IrIn4 [Fmmm] | GGA-PBEsol | ΔH_f: -0.05 eV atom⁻¹
monoclinic HfNbSi2C4 [Pm, no. 6], (1,1) superlattice | RPA@r2SCAN | ΔH_f: -0.04 eV atom⁻¹
monoclinic Ca6S5 [C2/m, no. 12] | GGA-PBEsol | ΔH_f: -1.97 eV atom⁻¹
trigonal ordered Hg0.75Zn0.25Se0.5Te0.5 [P3m1, no. 156] | r²SCAN | ΔH_f: -0.30 eV atom⁻¹
α2-Ti3Al | AM05 (remark: doubtful: it includes the strain energy of another functional's geometry) | ΔH_f: -0.29 eV atom⁻¹; vs expt.: formation enthalpy -96 kJ/mol
orthorhombic PdPbSe [Pca2_1, no. 29] | MACE-MPA-0 (machine-learned potential) | ΔH_f: -0.35 eV atom⁻¹
hexagonal Ru2BC [P-6m2, no. 187], (1,1) superlattice | RPA@r2SCAN | ΔH_f: 0.11 eV atom⁻¹
orthorhombic Pt2B [Pnnm, no. 58] | HSE | ΔH_f: -0.37 eV atom⁻¹
orthorhombic SrMg2AsP [Cmme, no. 67], (2,2) superlattice | GGA-PBEsol | ΔH_f: -0.84 eV atom⁻¹
orthorhombic HfSiC2 [Pmc2_1, no. 26] | PET-MAD-S 1.6 (machine-learned potential) | ΔH_f: -0.30 eV atom⁻¹
tetragonal Pd2AgAl [P4/mmm, no. 123] | GGA-PBEsol | ΔH_f: -0.61 eV atom⁻¹
tetragonal YGaGe2 [P4/mmm, no. 123] | GGA-PBEsol | ΔH_f: -0.53 eV atom⁻¹
orthorhombic TiNb [Pmmn, no. 59] | optB88-vdW (remark: doubtful: it includes the strain energy of another functional's geometry) | ΔH_f: 0.03 eV atom⁻¹
Zn2Sn2Ge2P2BiAs [P1], 2 + 2 superlattice | r²SCAN | ΔH_f: 0.03 eV atom⁻¹
AgScS2 [I-42d] | GGA-PBEsol | ΔH_f: -1.10 eV atom⁻¹
RhPt2 [I4/mmm] | r²SCAN | ΔH_f: -0.01 eV atom⁻¹